DFT results

formula & symmetry & functional & result & lab value \\
\hline
intermetallic Hf$_{2}$AgAuIn$_{2}$ & P$\bar{4}$m2, no. 115 & r²SCAN & atomic volume 22.2 Å³/atom & - \\
magnesium silicide (Mg$_{2}$Si) & Cmcm, no. 63 & GGA-PBE & atomic volume 19.3 Å³/atom & Mg2Si (Fm-3m): volume = 21.22 Å³/atom (diffraction) \\
intermetallic Mn$_{2}$Ni$_{2}$Ga & R$\bar{3}$m, no. 166 & r²SCAN & atomic volume 12.4 Å³/atom & - \\
Sr$_{2}$CuO$_{2}$Cl$_{2}$ & I4/mmm, no. 139 & r²SCAN & calculated band-gap energy 0.58 eV & optical gap = 2.0 eV (roughly, at the peak of the charge-transfer exciton, at an unstated temperature, from the optical absorption spectrum) \\